We ran PBEsol on spinel Cu2GeO4 (space group I41/amd) and found that its calculated bandgap energy is 0.60 eV.
We ran PBE on BaBi2F8 (space group R-3m) and found that its volume is 15.3 Å^3/atom.
When Ba4Cd3O4S3 (space group P6_3mc) is calculated with r2SCAN, the E_f is -2.00 eV atom⁻¹.
When KCuSe (space group P63/mmc) is calculated with HSE06, the calculated bandgap energy is 1.39 eV.
We ran PBE on Cr5MnAs2 (space group P-4m2) and found that its bulk modulus B is 207 GPa.
When RbAg3Te2 (space group P-1) is calculated with r2SCAN+rVV10, the volume is 28.1 Å^3/atom. In experiments on RbAg3Te2 (C2/m), the volume is 28.47 Å³/atom (diffraction).
We ran PBE on Ta2RuOs (space group I4/mmm) and found that its net magnetic moment μ is 0.00 Bohr magnetons per atom.
We ran DD-RSH-CAM with spin-orbit coupling on matlockite (lead fluorochloride) and found that its calculated lowest direct band-to-band transition energy minus band gap in DD-RSH-CAM is 0.13 eV.
When Na2PtS2 (space group Cmc21) is calculated with HSEsol, the net magnetic moment μ is 0.00 Bohr magnetons per atom.
We ran HSE06 on dinickel trioxide (Ni2O3) (space group R-3) and found that its E_g (HSE06) is 1.82 eV.
When Cr2FeC (space group Pnma) is calculated with PBE, the maximum local magnetic moment is 1.01 μ_B, the volume magnetization μ_0M is 0.00 T, the magnitude of the spin polarization at the Fermi level is 0.0 % and the E(lowest non-FM order) − E(FM) is -11 meV per magnetic atom.
When Cs2NbBr6 (space group I4/mmm) is calculated with r2SCAN+rVV10, the maximum local magnetic moment is 0.68 μ_B, the volume magnetization μ_0M is 0.00 T and the E(lowest non-FM order) − E(FM) is -4 meV per magnetic atom.
We ran HSEsol on ordered LuOI0.5Br0.5 (space group P4mm) and found that its net magnetic moment μ is 0.00 Bohr magnetons per atom.
When Mg3MnO4 (space group Pmmn) is calculated with r2SCAN+rVV10, the maximum local magnetic moment is 4.03 μ_B, the volume magnetization μ_0M is 0.00 T and the E(lowest non-FM order) − E(FM) is -34.3 meV per magnetic atom.
When VMoCr2Ge (space group Amm2) is calculated with r2SCAN, the volume is 13.5 Å^3/atom.
When ordered BeIn0.75Al1.25S4 (space group P-4) is calculated with r2SCAN, the net magnetic moment μ is 0.00 Bohr magnetons per atom.
We ran PBE on a (010) slab of barium monosilicide (BaSi) (space group Cmcm) and found that its E_surf is 0.25 J/m^2.
When Sc4SiTe2 (space group I4/mcm) is calculated with PBE, the volume is 23.0 Å^3/atom.
When vacancy-ordered double perovskite potassium hexabromostannate(IV) (space group Fm-3m) is calculated with vdW-DF3-opt2, the crystallographic density D_x is 3.90 g/cm3 and the formation energy ΔE_cp relative to the most competing phases is 20 meV atom⁻¹. Experimentally, K2SnBr6 (phase not stated) has a density of 3.783 g/cm³.
We ran r2SCAN on ordered Rb0.5Na0.5Cu3S2 (space group P-1) and found that its net magnetic moment μ is 0.00 Bohr magnetons per atom.
We ran r2SCAN+rVV10 fit to orders, Monte Carlo on manganese dibromide (MnBr2) (space group P-3m1) (transition: Curie) and found that its T_C (energy-mapping method) is 113 K.
We ran r2SCAN+rVV10 on Fe2OSe (space group P4/mmm) and found that its maximum local magnetic moment is 3.13 μ_B, its volume magnetization μ_0M is 0.00 T, its magnitude of the spin polarization at the Fermi level is 0.0 % and its E(lowest non-FM order) − E(FM) is -174 meV per magnetic atom.
We ran r2SCAN on Cr7Se9Br3 (space group Cm) and found that its crystallographic density D_x is 5.18 g/cm3, its formation energy ΔE_cp relative to the most competing phases is 33 meV atom⁻¹ and its E_coh per atom is 3.55 eV atom⁻¹.
We ran r2SCAN on spinel magnesium manganese(III) oxide (space group I4_1/amd) and found that its net magnetic moment μ is 0.00 Bohr magnetons per atom. Experiment gives MgMn2O4 (phase not stated) a saturation moment per atom of 0.029 μB (4.2 K, approximate).
We ran r2SCAN+rVV10 on chromium difluoride dioxide (CrO2F2) (space group Fdd2) and found that its crystallographic density D_x is 2.58 g/cm3, its formation energy ΔE_cp relative to the most competing phases is 136 meV atom⁻¹ and its E_coh per atom is 4.24 eV atom⁻¹.
We ran HSE06 on HgSeS2 (space group P-421m) and found that its calculated lowest direct bandgap is 1.60 eV.
We ran r2SCAN+U on Mn2FeWO6 (space group P1) and found that its net magnetic moment μ is 0.40 Bohr magnetons per atom.
We ran r2SCAN+rVV10 on Y3Bi5Se5S7 (space group Pm) and found that its E_f is -1.13 eV atom⁻¹.
We ran GLLB-SC on Ag3I2Br (space group Pmmm) and found that its band gap calculated with the GLLB-SC functional is 0.96 eV.
We ran r2SCAN on sodium rhenate(VII) (NaReO4) (space group P3_121) and found that its calculated bandgap energy is 5.07 eV.
When HfCoSiH (space group P4/nmm) is calculated with r2SCAN, the modulus of rigidity (G) is 122 GPa and the elastic modulus is 301 GPa.
When thallium indium sulfide (TlInS2) (space group I4/mcm) is calculated with PBEsol, the crystallographic density D_x is 6.42 g/cm3.